## C15 HfV2
revPBE+D3 results
lattice constant a: 7.178 Å
observed: a = 7.386 Å (cubic)

## rock-salt CsF [Fm-3m]
rVV10 results
lattice constant a: 5.989 Å
observed: a = 6.01 Å (rock-salt, 298 K)

## Ni
PBE results
shear modulus (isotropic average): 96.1 GPa
Young's modulus of a randomly oriented polycrystal: 248 GPa
isotropic transverse contraction ratio: 0.292
C11: 280 GPa
C12: 159 GPa
C13: 159 GPa
observed: shear modulus 78 GPa (fcc), Young's modulus 214 GPa (293 K), Poisson's ratio 0.312 (fcc), C11 250.8 GPa (fcc, single crystal, 300 K), C12 150 GPa (rounded values)

## rock-salt ZrC
r2SCANh results
bulk modulus B0: 235 GPa
observed: bulk modulus 206 GPa (298 K)

## Bi2 Cd1 S4 [C2/m, No. 12]
r2SCAN results
formation energy per atom: -0.53 eV/atom

## Sr2(VO)3(SeO3)5 [Pnma]
PBE+D3 results
calculated minimum direct energy gap: 1.19 eV

## defect chalcopyrite CdGa2S4 [I-4, No. 82]
r2SCAN results
formation energy per atom: -0.85 eV/atom

## scheelite-type NaIO4 [I41/a]
r2SCANh results
calculated minimum direct energy gap: 3.74 eV

## V2AlC MAX phase [P6_3/mmc, No. 194]
SCAN results
remark: the same as without the splitting, since it is a metal in SCAN
ω_max(Γ) with LO-TO splitting: 706 cm-1

## cubic Hf3N4
revPBE+D3 results
bulk modulus B0: 242 GPa
observed: bulk modulus 227 GPa (powder, compression measurements)

## Ca2AlTaO6 [P21/c]
PBE0 results
lattice constant a: 5.360 Å
b: 5.423 Å
c lattice constant: 9.297 Å
lattice angle β: 125.08 deg

## K3Ta2AsS11 [Cc], on the r2SCAN structure
an optimally tuned hybrid with spin-orbit coupling results
calculated minimum direct energy gap: 3.39 eV
observed: optical gap 2.21 eV (powder, electronic absorption spectroscopy)

## zinc-blende GaP [F-43m], on the r2SCAN structure
HSE06 results
calculated electronic band gap: 2.27 eV
observed: band gap 2.25 eV (zincblende, indirect)

## wurtzite ZnS
HSEsol results
remark: of the electrons alone, at long wavelengths
refractive index: 2.28
birefringence Δn: 0.0206
observed: ZnS (wurtzite, P63mc): size of the birefringence 0.004 (single crystal, at 1400 nm); ZnS (zincblende, F-43m): refractive index 2.4 (300 K)

## spinel CdIn2S4
vdW-DF2 results
calculated minimum direct energy gap: 0.52 eV
observed: smallest direct gap 2.62 eV (spinel, 300 K, allowed transition, optical)

## Fe3 Y1 [R-3m, No. 166]
r2SCAN+rVV10 results
magnetic moment: 1.61 μ_B/atom
observed: saturation moment per atom 1.31 μB